When UCo2BeSi (P4/nmm) is calculated with DFT-r2SCAN (remark: the magnetic order is undecided), the net magnetization is 0.08 μB/atom.
We ran DFT-r2SCAN on wurtz-stannite Cu2MnS4Si and found that its mean atomic volume is 18.4 Å³ per atom.
We ran r²SCANh on monoclinic CrI4Li2 (#12) and found that its electronic band gap (r2SCANh hybrid meta-GGA) is 1.76 eV and its r²SCANh direct–fundamental gap difference is 0.14 eV.
We ran DFT-r2SCAN on tetragonal Hf3NbOs4 (#139) and found that its formation energy from the elements is -0.61 eV/atom.
When cubic F6GeRb2 is calculated with DFT-HSE06, the calculated direct band gap is 8.76 eV.
When hexagonal ClLi3S (#186) is calculated with DFT-HSE06, the calculated bandgap energy is 5.06 eV.
When ZrMoSi (Pnma) is calculated with DFT-r2SCAN, the formation energy from the elements is -0.76 eV/atom.
We ran r²SCAN+rVV10 on monoclinic BaSb2 (#11) and found that its net magnetization is 0.00 μB/atom.
When monoclinic Cu2SnTe3 (#9) is calculated with DFT-HSE06, the calculated direct band gap is 0.33 eV.
When rhombohedral Sb4Te3 (#166) is calculated with r²SCAN+rVV10, the formation energy from the elements is -0.09 eV/atom.
When Na2CoSiO4 (Pc) is calculated with DFT-PBE, the D_calc is 3.15 g/cm^3, the energy above the convex hull of competing phases is 68 meV atom⁻¹ and the atomization energy per atom is 4.94 eV/atom.
Measurements on FeAlO3 (orthorhombic, Pna21) find a saturation moment per atom of 0.08 μB (powder, approximate, spontaneous magnetization per Fe). We ran r²SCAN+U on FeAlO3 (R-3) and found that its net magnetization is 0.00 μB/atom.
When orthorhombic Rh2Se3 (#60) is calculated with DFT-r2SCAN, the formation energy from the elements is -0.51 eV/atom.
In the lab, O3S (P21/c) shows a formation enthalpy of -454.5 kJ/mol, or -1.178 eV/atom (β, 298 K). We ran r²SCAN+rVV10 on monoclinic O3S (#14) and found that its formation energy from the elements is -1.16 eV/atom.
When monoclinic CLa2O5 (#8) is calculated with r²SCAN+rVV10, the mean atomic volume is 14.0 Å³ per atom.
We ran DFT-PBE on orthorhombic AgLi2NaS2 (#72) and found that its mean atomic volume is 19.3 Å³ per atom.
When tetragonal BaF5KMg (#129) is calculated with DFT-HSE06, the calculated bandgap energy is 8.32 eV.
We ran DFT-r2SCAN on cubic Cr4MnS8 (#216) and found that its D_calc is 3.57 g/cm^3, its energy above the convex hull of competing phases is 45 meV atom⁻¹, its atomization energy per atom is 4.09 eV/atom and its density of states at the Fermi level is 0.23 per eV per atom.
When CaRuRh (Cmcm) is calculated with DFT-r2SCAN, the maximum magnetic moment on an individual atom is 0.25 μ_B, the saturation magnetisation μ_0M_s is 0.08 T, the absolute value of the spin polarization at EF is 10 % and the energy of the lowest non-ferromagnetic order relative to the ferromagnetic state is 2 meV per magnetic atom.
When orthorhombic C2CoNp (#38) is calculated with DFT-r2SCAN (remark: the magnetic order is undecided), the maximum magnetic moment on an individual atom is 3.30 μ_B, the saturation magnetisation μ_0M_s is 0.00 T, the absolute value of the spin polarization at EF is 0.0 % and the energy of the lowest non-ferromagnetic order relative to the ferromagnetic state is -3 meV per magnetic atom.
When hexagonal CsFe4KO7 (#186) is calculated with DFT-HSE06, the net magnetization is 0.00 μB/atom.
When orthorhombic NaNiP2Rb (#63) is calculated with DFT-r2SCAN, the formation energy from the elements is -0.57 eV/atom.
We ran DFT-r2SCAN on orthorhombic BaO3U (#74) and found that its maximum magnetic moment on an individual atom is 1.65 μ_B, its saturation magnetisation μ_0M_s is 0.27 T and its energy of the lowest non-ferromagnetic order relative to the ferromagnetic state is 2 meV per magnetic atom.
We ran r²SCAN+U on tetragonal F6Fe3LiO2 (#113) and found that its formation energy from the elements is -2.44 eV/atom.
We ran GW (G₀W₀@r²SCAN) on CsGaSe2-mC16 (start: r²SCAN) and found that its calculated bandgap energy is 4.35 eV.
We ran r²SCAN+U+rVV10 on triclinic Cl12Fe3Rb5 (#1) and found that its net magnetization is 0.00 μB/atom.
We ran a study of an altermagnet's splitting in HSE06 (with r²SCAN's k-mesh correction) on orthorhombic Cu2O5S (#70) (remark: from a coarse k-mesh) and found that its HSE06-calculated average altermagnetic (AM) splitting of opposite-spin bands is 0.072 eV.
We ran r²SCAN+D4 on orthorhombic F2HP (#62) and found that its net magnetization is 0.00 μB/atom.
We ran r²SCAN+rVV10 on tetragonal BaBi2Mn2 (#139) and found that its net magnetization is 0.00 μB/atom.
We ran DFT-r2SCAN on NaBaAl2Si2 (P-3m1) and found that its formation energy from the elements is -0.25 eV/atom.
Experiment gives BNaO2 (R-3c) a volume of 11.08 Å³/atom (diffraction). We ran DFT-r2SCAN on tetragonal BNaO2 (#122) and found that its mean atomic volume is 8.4 Å³ per atom.
We ran DFT-r2SCAN on orthorhombic B2CeRh2 (#70) (remark: the magnetic order is undecided) and found that its maximum magnetic moment on an individual atom is 0.93 μ_B, its saturation magnetisation μ_0M_s is 0.00 T, its absolute value of the spin polarization at EF is 0.0 % and its energy of the lowest non-ferromagnetic order relative to the ferromagnetic state is -3 meV per magnetic atom.